DFT results

According to HSEsol, wulfenite (PbMoO4) (I41/a) has a calculated minimum direct band gap of 3.89 eV, a ρ of 6.98 g/cm^3 and an energy above the lowest-energy combination of other phases of -77 meV atom⁻¹. Measurements on it find a density of 6950 kg/m³, or 6.95 g/cm³ (scheelite, 298 K).
According to PBEsol with the coupling to phonons, NiAs-type TiAs (P63/mmc) has an electronic heat capacity coefficient γ_el of 5.39 mJ/(mol K²).
According to DFT-r2SCAN, TaIr5BeP (P4/mmm) has a formation enthalpy of -0.61 eV/atom.
At the r2SCAN+rVV10 level, belloite (Cu(OH)Cl) shows a modulus of elasticity in shear of 22 GPa and a Young's modulus of 57 GPa.
At the r2SCAN+rVV10 level, GaAlTe2 (Cm) (gap: HSE06, wavelength: 589, thickness: 500) shows a calculated E_P at the smallest direct gap of 0.79 eV.
According to DFT-r2SCAN, Rb2YbZnF6 (Fm-3m) has a net magnetic moment μ of 0.00 μB per atom.
At the r2SCAN+U with independent particles and HSE06's gap level, TlCrF3 (I4/mcm) (gap: HSE06, wavelength: 589, thickness: 500) shows an IPA optical dielectric constant of 3.47.
At the DFT-r2SCAN level, K2Cu3CdSe4 (P42/mcm) shows a formation enthalpy of -0.69 eV/atom.
According to DFT-r2SCAN, LiCuZr2S4 (P2/m) has a net magnetic moment μ of 0.00 μB per atom.
At the HSEsol level, Cs2CdI4 (I-42m) shows an atomic volume of 49.1 Å^3/atom. In experiments on Cs2CdI4 (P21/m), the volume is 48.66 Å³/atom (295 K, diffraction).
At the DFT-r2SCAN level, LiAc2TaO6 (P21/m) shows a net magnetic moment μ of 0.00 μB per atom.
At the DFT-r2SCAN level, Au4Ti5N4 (R-3m) shows an atomic volume of 12.6 Å^3/atom.
According to DFT-r2SCAN, Cu3PtO4 (P2/c) has a largest altermagnetic band splitting of 0.27 eV, an average AM spin splitting of 0.052 eV and an E(lowest non-altermagnetic order) − E(lowest altermagnetic order) of 0.9 meV per magnetic atom.
At the DFT-PBE level, ScTi2Co (Cmcm) shows a formation enthalpy of -0.18 eV/atom.
At the DFT-r2SCAN level, Y2Th2O7 (R-3m) shows an atomic volume of 14.2 Å^3/atom.
At the DFT-r2SCAN level, Cs2RbAs (F-43m) shows a formation enthalpy of -0.39 eV/atom.
At the DFT-r2SCAN level, UO (P63/mmc) shows an atomic volume of 14.9 Å^3/atom. Experiment gives UO (Fm-3m) a volume of 14.89 Å³/atom (diffraction).
At the DFT-PBE level, CuMnF4 (I4/mcm) shows a net magnetic moment μ of 0.67 μB per atom.
At the DFT-r2SCAN level, MnRu (Pm-3m) shows a modulus of elasticity in shear of 113 GPa and a Young's modulus of 287 GPa.
At the DFT-r2SCAN level, K2IrTa2O9 (P-3m1) shows a formation enthalpy of -2.22 eV/atom.
At the DFT-r2SCAN level, Zr4AlAs (I4mm) shows a net magnetic moment μ of 0.00 μB per atom.
At the DFT-r2SCAN level, Heusler TmPd2Pb (remark: 4f moments left out) shows a net magnetic moment μ of 0.00 μB per atom.
At the r2SCANh level, Cu4Au2O7 (C2) shows a calculated minimum direct band gap of 2.23 eV and a ρ of 7.93 g/cm^3.
At the r2SCAN+rVV10 level, CoCl2 (Pnnm) shows a formation enthalpy of -1.04 eV/atom. Measurements on CoCl2 (CdCl2 type, R-3m) find a formation enthalpy of -313 kJ/mol, or -1.08 eV/atom.